First-principles data

Calculations on brownmillerite barium indium oxide with PBEsol+D3(BJ) yield a cell volume per atom of 17 A^3/atom. In the lab, Ba2In2O5 (Ima2) shows a volume of 16.97 Å³/atom (diffraction).

Calculations on ScInAlN3 (P3m1) (+0.5% biaxial strain in the (0001) plane) with PET-OMAD-S (machine-learned potential) yield a cell volume per atom of 11 A^3/atom.